r2SCAN run on W3P2 (space group P-4m2) finished: K0 = 270 GPa
HSE06 run on CsCdAuS2 (space group Cmme) finished: atomic volume = 29.6 A^3/atom; vs expt.: volume 27.93 Å³/atom (diffraction)
the learned potential PET-OMATPES run on CaNiSi (space group Pnma) finished: relative energy of the lowest competing CSP structure (this crystal = 0) = -70 meV atom⁻¹
r2SCAN run on TlSe-type TlInS2 finished: computed Eg = 1.24 eV; vs expt.: TlInS2 (C2/c): band gap 2.2 eV (indirect)
r²SCAN+rVV10 run on Ba2OSe (space group R-3m) finished: O-p weight at the VB edge = 9 %
HSE06 run on Sr2HgSn (space group Fm-3m) finished: computed Eg^dir = 0.58 eV
PBE run on Co3GaSnS2 (space group R-3m) finished: crystallographic density Dx = 6.84 g/cc, decomposition energy ΔEd (compound minus competing phases) = 22 meV atom⁻¹, atomization energy per atom = 4.21 eV per atom, N(EF) = 0.13 per eV per atom
PBE run on LuB3O6 (space group P6_3/mmc) finished: atomic volume = 15.4 A^3/atom
HSE06 run on YZnPSe (space group P63mc) finished: computed Eg = 1.53 eV
r2SCAN run on Co2Al3V5O20 (space group Cmcm) finished: net magnetic moment μ = 0.00 μ_B/atom
HSE06 run on SrAlBO4 (space group P6_3) finished: net magnetic moment μ = 0.00 μ_B/atom
r²SCAN+rVV10 run on SrPtSb-type BaPtAs finished: atomic volume = 25.6 A^3/atom
r2SCAN run on U4BC3 (space group C2/m) finished: highest magnetic moment on any atom = 1.47 μB, saturation magnetisation μ_0M_s = 0.00 T, absolute DOS spin polarization at EF = 0.0 %, energy of the lowest non-ferromagnetic order relative to the ferromagnetic state = -5 meV per magnetic atom
HSE06 run on KSi3AsSe5 (space group P1) finished: computed Eg^dir = 2.50 eV
r2SCAN run on GdAuAl3 (space group P4/nmm) (remark: the magnetic order is undecided) finished: highest magnetic moment on any atom = 7.13 μB, saturation magnetisation μ_0M_s = 0.85 T, absolute DOS spin polarization at EF = 11 %, energy of the lowest non-ferromagnetic order relative to the ferromagnetic state = 1 meV per magnetic atom
HSE06 run on CaTiN2 (space group I-42d) finished: computed Eg^dir = 3.83 eV
r²SCAN+D4 run on SbAsTeSe2 (space group P1) finished: formation energy from the elements = -0.10 eV per atom
r2SCAN run on Hf3AlC2 MAX phase finished: crystallographic density Dx = 10.65 g/cc, decomposition energy ΔEd (compound minus competing phases) = -12 meV atom⁻¹, atomization energy per atom = 7.22 eV per atom, N(EF) = 0.22 per eV per atom; vs expt.: density 10.65 g/cm³ (theoretical density from lattice parameters)
r2SCAN run on Hf2Ga2Sn (space group Fdd2) finished: atomic volume = 18.8 A^3/atom
r2SCAN run on LuAgF4 (space group I4/mcm), gap: HSE06, wavelength: 589, thickness: 500 finished: computed Kane energy EP of the lowest direct interband transition = 0.00 eV
r²SCAN+U run on MgNi2(BO3)2 (space group Pnn2) finished: net magnetic moment μ = 0.00 μ_B/atom
r2SCAN run on LiAc(SO4)2 (space group P-3m1) finished: atomic volume = 13.4 A^3/atom
r2SCAN run on Cs2SnTe3 (space group C2/m) finished: formation energy from the elements = -0.89 eV per atom
r2SCAN run on Ba2Cu3O4Cl2 (space group I4/mmm) finished: shear modulus of elasticity = 26 GPa, Young modulus = 69 GPa